First-principles data

r2SCAN predicts that SiC2N4 in Pn-3m (+3% biaxial strain in the (001) plane, other dimensions held) (remark: doubtful) has a hole effective mass mh* harmonically averaged over directions of 0.911 mₑ.

r2SCAN gives Hf2GaN in R-3m, #166 a near-Fermi-level density of states (DOS, window half-width ≈ 0.2 eV) of 0.345 states/eV per atom and a mean Fermi velocity ⟨vF⟩ of 5.596 10⁵ m/s.

LDA predicts that C4H10Se in P1, #1 has a calculated smallest direct gap of 3.805 eV.

r2SCAN predicts that Ag8In3Au in R3m (remark: doubtful: the k-mesh, or the interpolation on it, may be too coarse) has a lattice parameter a of 5.488 Å and a cell length c of 27.26 Å.

r2SCAN predicts that ordered Mg0.5Cd0.5Ni2Ga in Cmmm, #65 (lattice parameters set to MgCdPt4Ga2 values) has a calculated electronic band gap of 0.00 eV.

TASK predicts that C9H11NS3 in P1, #1 has a calculated smallest direct gap of 3.571 eV.

PET-OMat-S (machine-learned potential) predicts that IrPd2 in I4/mmm, #139 has a bulk modulus B0 of 200 GPa.

r2SCAN predicts that WMoIrCu in Pmm2, #25 (pressurized to 5 GPa) has a lattice parameter a of 2.714 Å, a b lattice parameter of 4.351 Å, a cell length c of 4.781 Å, a ρ of 15.75 g/cm³, an average distance from each atom to its closest neighbor of 2.677 Å and a minimum first-shell distance around Ir of 2.663 Å.

PET-OMat-S (machine-learned potential) predicts that SrPb2Te3 in Immm, #71 (lattice parameters set to SrSn2Te3 values) has a bulk modulus B0 of 45 GPa.

r2SCAN gives ordered In0.25Ga0.75P0.25As0.75 in P3m1, #156 a lattice parameter a of 4.031 Å, a cell length c of 13.36 Å, a ρ of 5.120 g/cm³ and an average distance from each atom to its closest neighbor of 2.465 Å.

WC gives UGe3 in Pm-3m, #221 a near-Fermi-level density of states (DOS, window half-width ≈ 0.4 eV) of 1.097 states/eV per atom.

PBEsol gives Co3Ag2Cu2 in Cm, #8 (pressurized to 10 GPa) a magnetic moment per atom of 0.66 μB per atom.

PET-OMAD-S (machine-learned potential) predicts that InTe2 in Pa-3, #205 (remark: doubtful: it includes the strain energy of another functional's geometry) has a ΔE (vs. Cmcm phase) of 115.4 meV atom⁻¹.

PBEsol gives SnSiO3 in Cmcm, #63 a formation energy from the elements of -2.00 eV atom⁻¹.

HISS gives Cu5Al3 in P3m1, #156 (remark: doubtful) a near-Fermi-level density of states (DOS, window half-width ≈ 0.2 eV) of 0.217 states/eV per atom.

PBEsol gives Co7Al in Fm-3m, #225 a cell volume per atom of 10.7 A^3/atom.

Stillinger-Weber (force field) gives Cd3Zn2Te4Se in Cm (at 1.5 GPa) a cell volume per atom of 29.5 A^3/atom.

HSE06+D3 predicts that NOCl in Pnma, #62 (pressurized to 2 GPa) has a calculated smallest direct gap of 2.867 eV.

LDA gives Ga2Al6P6BiSb in Cm (at 0.5 GPa) a calculated electronic band gap of 0.00 eV.

r²SCAN+rVV10 predicts that PbZnSSe in R3m, #160 has a CBM effective mass of 0.69 mₑ.

SCAN+rVV10 gives L10 VRh a cell volume per atom of 13.2 A^3/atom. As measured, it has a volume of 13.58 Å³/atom (diffraction).

LDA predicts that KV2S2O in P4/mmm, #123 has a magnetic moment per atom of 0.00 μB per atom.

AM05 gives NbPt3 in Pm-3m, #221 (uniaxial [001] strain of +0.75%) a near-Fermi-level density of states (DOS, window half-width ≈ 0.2 eV) of 1.391 states/eV per atom and a mean Fermi velocity ⟨vF⟩ of 2.458 10⁵ m/s.

r2SCAN gives MgBe3Se4 in P-43m, #215 a CBM effective mass of 0.40 mₑ.